Calculated properties

compound & symmetry & system & experimental value & method & remark & result \\
\hline
Cu2NaKS2 & Imm2 & - & - & PET-MAD-S 1.6+D3(BJ) (machine-learned potential) & - & arithmetic mean of the Voigt and Reuss shear moduli 29.52 GPa; VRH-averaged elastic modulus E 73.61 GPa; highest Γ-point phonon frequency of the simulation cell 350.5 1/cm; energy relative to the composition-weighted average of KCuS and NaCuS in their P63/mmc forms 27.56 meV/atom; Poisson's ratio νH in the Hill approximation 0.247; aggregate compressional wave velocity VP 4.915 km s⁻¹ \\
Co2Ge3 & C2/c & - & - & BEEF-vdW & doubtful: it includes the strain energy of another functional's geometry & formation energy -0.05 eV per atom \\
BiSb3S2Te4 & Pm & nanosheet, 1L & - & HSEsol & - & computed lowest direct band-gap energy E_dir 1.441 eV \\
TiNi & P31m & - & TiNi (Pm-3m): formation enthalpy -62.19 kJ/mol (solution calorimetry in liquid Al) & WC & doubtful: it includes the strain energy of another functional's geometry & formation energy -0.38 eV per atom \\
RuPt3 & - & (110) film, about 10 Å thick ({100} on the underlying cubic axes) & - & PBEsol+DMFT & - & maximum PM-phase persistent d-shell moment 0.469 μ_B; largest equal-time local magnetic moment of any d shell 1.710 μ_B; ratio of the quasiparticle effective mass to the band mass 1.153 \\
AlFe2W(110) & P4/mmm & 12.1 Å thick film & - & DFT (PBEsol) & - & electron work function 4.81 eV \\
Pt5Rh6Ta & Cmmm & - & - & r2SCAN meta-GGA & - & cell length a 3.888 Å; unit-cell parameter b 11.63 Å; lattice constant c 7.755 Å \\
Ni3Pt2(101) & I4/mmm & 5.3 Å thick film & - & r2SCAN meta-GGA & - & magnetic moment 0.71 Bohr magnetons per atom \\
CuAl5 & - & (110) film, about 9 Å thick ({111} on the underlying cubic axes), with Ga for the outermost Al & - & HSEsol & - & electronic DOS in a window of about ±0.2 eV centered on the Fermi energy 0.330 states/eV per atom \\
Ga2ZrSc2(101) & P4/mbm & 12.3 Å thick film & - & HISS & doubtful: it includes the strain energy of another functional's geometry & surface energy 1.53 J m⁻² \\
Au2EuGe2(100) & I4/mmm & 4.4 Å thick film & - & HISS & - & electronic DOS in a window of about ±0.2 eV centered on the Fermi energy 0.380 states/eV per atom; spin polarization ratio near the Fermi energy 6.91 %; highest spin magnetic moment among all atomic sites 7.033 μ_B \\
In5NiPd4(101) & P4/mmm & 12.6 Å thick film & - & HISS & - & computed VBM–CBM gap 0.00 eV \\
ZrSnCl6 & R-3 & Ag at the Sn position, site fraction 1/4 & - & HSE06 hybrid DFT & doubtful: it includes the strain energy of another functional's geometry & substitutional energy 2.50 eV \\
Al2Zr6P(10-10) & P-62m & 6.5 Å thick film & - & HSE06 hybrid DFT & doubtful: it includes the strain energy of another functional's geometry & surface energy 2.11 J m⁻² \\
Al2CuNi3 & P4/mmm & neutral Ni vacancy (next to 4 Al, 4 Cu and 6 Ni), 24-atom simulation cell, with respect to the elemental phases & - & LAK & doubtful: it includes the strain energy of another functional's geometry & formation energy 0.88 eV \\
SrCaPt2Al6 & Amm2 & - & - & HSE06 hybrid DFT & - & atomic volume 20.3 Å3/atom \\
RuCo2Ni2Al5 & Cm & Ag substituting for Co (14-fold site), 1 in 6 & - & vdW-DF2 & - & electronic DOS in a window of about ±0.4 eV centered on the Fermi energy 0.450 states/eV per atom; spin polarization ratio near the Fermi energy -5.61 %; net spin magnetic moment per cell 3.735 μ_B; highest spin magnetic moment among all atomic sites 0.683 μ_B \\
Ru2WNbTa2(100) & Cmmm & 6.7 Å thick film & - & r2SCAN meta-GGA & - & surface energy 2.74 J m⁻² \\
Ga7AlN6P2 & Cm & - & - & HSE06 hybrid DFT & - & computed maximum bandgap in the neighbourhood of the Fermi energy 0.791 eV; computed highest occupied to lowest unoccupied eigenvalue gap 0.791 eV \\
Y5PtSe4 & I4/mmm & (100) surface, 4.0 Å film & - & r2SCAN meta-GGA & - & surface energy 1.07 J m⁻² \\
Cu3Au-type Pt3V & - & Ta at the Pt position, site fraction 1/24 & - & MS1 & - & electronic DOS in a window of about ±0.4 eV centered on the Fermi energy 0.822 states/eV per atom; spin polarization ratio near the Fermi energy 48.37 %; net spin magnetic moment per cell 13.88 μ_B; highest spin magnetic moment among all atomic sites 1.707 μ_B \\
CoIr3Si2(110) & Pmc2_1 & 10.4 Å thick film & - & HSE06 hybrid DFT & - & electronic DOS in a window of about ±0.2 eV centered on the Fermi energy 0.309 states/eV per atom; spin polarization ratio near the Fermi energy 11.98 %; highest spin magnetic moment among all atomic sites 2.156 μ_B \\
ordered Hf0.125Ti0.875N & Cmmm & - & - & r2SCAN meta-GGA & - & cell length a 6.055 Å; unit-cell parameter b 8.547 Å; lattice constant c 6.051 Å \\
Na2ZnSiSe4 & Fmm2 & - & - & r2SCAN meta-GGA & - & atomic volume 26.0 Å3/atom \\